First-principles data

Compound	Space group	Case	Functional	Atomic volume [A^3/atom]	observed
orthorhombic NiAsSe	Pmn21	-	HSE06 hybrid DFT	16.9	NiAsSe (P213): volume = 16.66 Å³/atom (diffraction)
tetragonal BaCu2P4	I4/mmm	-	PET-OMat-S (machine-learned potential)	19.3	-
orthorhombic La3SbBi2	Immm	-	r2SCAN meta-GGA	36.4	-
ZnMg3	P-6m2	-	HISS	20.8	-
Sr2YLaIr	P4/mmm	-	HISS	39.2	-
orthorhombic rhodium aluminide (RhAl)	Cmme	-	WC	13.9	-
trigonal B4NP2Sb	P3m1	-	HSE06 hybrid DFT	11.7	-
zinc-blende AlAs	F-43m	+1.5% biaxial strain in the (110) plane	r2SCAN meta-GGA	23.4	unstrained AlAs (F-43m): volume = 22.67 Å³/atom (diffraction)
tetragonal BaAuGe3	I4mm	-	MACE-MPA-0 (machine-learned potential)	23.7	-
cubic AgZnIn	F-43m	-	SCAN	20.5	-
Nb2IrAl3	P63/mmc	-	r2SCAN meta-GGA	15.5	-
trigonal MoSiGe	P3212	-	MACE-MPA-0 (machine-learned potential)	14.4	-
tetragonal Zn3S2Te	I-4m2	+1.2% biaxial strain in the (001) plane	Stillinger-Weber (force field)	23.0	-
tetragonal HfMoCu	P4/nmm	-	HSE06 hybrid DFT	16.2	-
cubic ordered Ta0.75Nb0.25	Fm-3m	-	rev-vdW-DF2	18.0	-
Zr5Hg	P4/mmm	-	r2SCAN meta-GGA	22.7	-
rhombohedral ordered CdS0.8Se0.2	R3m	at 2 GPa	HSE06 hybrid DFT	25.3	-
rhombohedral ordered Ge0.375Si0.625	R3m	-1.6% uniaxial strain along [0001]	r2SCAN meta-GGA	20.8	-
tetragonal SrCu2O2	I41/amd	+1% uniaxial strain along [001]	r²SCAN+D4	14.4	-
rhombohedral ordered Mg0.25Cd0.25Zn0.5S	R3m	-1.2% uniaxial strain along [11-20]	DFT-LDA	20.6	-
ZrO2	P42/nmc	at 15 GPa	SCAN+rVV10	10.5	ZrO2 (P42/nmc) at ambient pressure: volume = 11.16 Å³/atom (diffraction)
trigonal GaB2NP2	P3m1	-	r2SCAN meta-GGA	11.8	-
NiAu2In	P4/mmm	-	MS0	15.9	-
orthorhombic calcium disulfide (CaS2)	Cmcm	-	HSE06 hybrid DFT	24.7	-
monoclinic ordered CaGeTe0.5Se1.5	Pm	-	DFT (PBEsol)	25.0	-
tetragonal CdIn2SiN4	I-42m	at 5 GPa	r2SCAN meta-GGA	13.2	-
monoclinic IrSnSe4	C2/m	-1.6% biaxial strain in the (100) plane	rVV10	23.9	-
Ba2Al4Si3As	P-4m2	-	DFT (PBEsol)	21.7	-
tetragonal BaCd2AgZn	I4mm	-	r2SCAN meta-GGA	25.6	-
SrTiPt2Ga	I-4m2	-	HSE06 hybrid DFT	20.1	-
Nb2Pt	I4/mcm	-	MS-PBEl	17.5	-
tetragonal SrRhCoP2	I-4m2	-	r2SCAN meta-GGA	17.4	-